Simulation summary

Formula  Space group  System  Functional  Remark  Result  experiment
hcp Sc  P6₃/mmc  -  GGA-PBEsol  -  volume 23.6 Å³ per atom  volume = 24.97 Å³/atom (diffraction)
rutile TiO₂  -  biaxial ε∥ = -2%, (001) plane  GGA-PBEsol  -  energy relative to the unstrained cell 10.55 meV/atom; mean in-plane stress, positive in tension -7.910 GPa  -
GaSe  -  2D form, uniaxial strain εxx = -0.8%, x ∥ shortest lattice vector  PET-MAD-S 1.6+D3(BJ) (machine-learned potential)  without LO-TO splitting  top optical phonon 304 cm⁻¹  -
VSiCSn  R3m  -  rev-vdW-DF2  -  density of states within about 0.2 eV of the Fermi level 0.770 states/eV per atom; spin polarisation near the Fermi level 17.57 %; largest spin moment on one atom 1.470 μB  -
rutile MgF₂  P4₂/mnm  biaxial ε∥ = +1.5%, (001) plane  GGA-PBE  -  energy relative to the unstrained cell 2.124 meV/atom; mean in-plane stress, positive in tension 2.487 GPa  -
CuBr  Pa-3  -  GGA-PBE  -  computed band gap 0.19 eV  CuBr (F-43m): band gap = 3.08 eV
zinc-blende YN  -  -  GGA-PBE  -  volume 18.4 Å³ per atom  YN (Fm-3m): volume = 14.65 Å³/atom (diffraction)
PtNi₃Ti₂Si₂  Pm  uniaxial strain ∥ [001]: +2.4%, transverse dimensions constant  GGA-PBE  -  density of states within about 0.2 eV of the Fermi level 0.467 states/eV per atom; energy relative to the unstrained cell 4.735 meV/atom; uniaxial stress, positive in tension 5.098 GPa  -
hexagonal close-packed Al  -  under +4.5% shear between [1-100] and [11-20]  PET-OMAD-S (machine-learned potential)  -  energy relative to the unstrained cell 2.914 meV/atom; shear stress 1.326 GPa  -
Ge₂NbSbTe₅  P3m1  -  rev-vdW-DF2  -  volume 28.1 Å³ per atom  -
KLaTiO₄  P4/nmm  biaxial ε∥ = -1.6%, (001) plane  r²SCAN  -  strain normal to the (001) plane 1.954 %  -
MgCdZn2O4  Pm  -  GGA-PBE  -  shortest distance from Zn to its first shell of neighbours 1.997 Å; longest distance from Zn to its first shell of neighbours 2.028 Å  -